Simulation summary

Ni2Si3 (space group P63/mmc), interstitial O | r2SCAN meta-GGA | volume occupied by a single inserted O atom: 10.4 Å³ | net cell magnetic moment change ΔM for one added O atom: 0.00 μB
rhombohedral SbSiTe₃ (space group R-3, no. 148) | HSE06 hybrid DFT | calculated E$_{g}$^dir: 0.92 eV | calculated band gap in the presence of spin-orbit coupling: 0.66 eV [measured: band gap = 0.6 eV (powder, optical absorption edge)]
In$_{2}$MgN$_{2}$ (space group R$\bar{3}$m, No. 166) | HSE06 with spin-orbit coupling where it matters, at 300 K | density of states effective mass of holes calculated with the HSE06 hybrid functional: 3.82 m₀
Cd$_{7}$Be$_{8}$CaGe$_{16}$P$_{32}$ (space group I$\bar{4}$, No. 82), (110) surface plane | r2SCAN meta-GGA | surface energy per unit area: 0.8 J/m2
SnFeRh$_{2}$ (space group I4/mmm, No. 139) | r2SCAN meta-GGA | volumetric mass density: 10.56 g cm⁻³ | energy above the convex hull of competing phases: -19 meV per atom | N(E$_{F}$): 0.26 per eV per atom
MnIr5 (space group C2/m) | r2SCAN meta-GGA | V/N: 14 Å3/atom
Ti$_{4}$N$_{5}$ (space group I4/m, No. 87), (001) surface plane | r2SCAN meta-GGA (remark: on (001), O next to Ti, H to N and Ti) | r2SCAN activation energy for dissociation of adsorbed H$_{2}$O: 0.27 eV | DFT-r2SCAN transition-state energy for bond cleavage in H$_{2}$O: -0.514 eV
Zn$_{7}$Cd$_{8}$PtSi$_{16}$P$_{32}$ (space group I$\bar{4}$, No. 82) | r2SCAN meta-GGA | shear modulus μ: 48 GPa | E-modulus: 123 GPa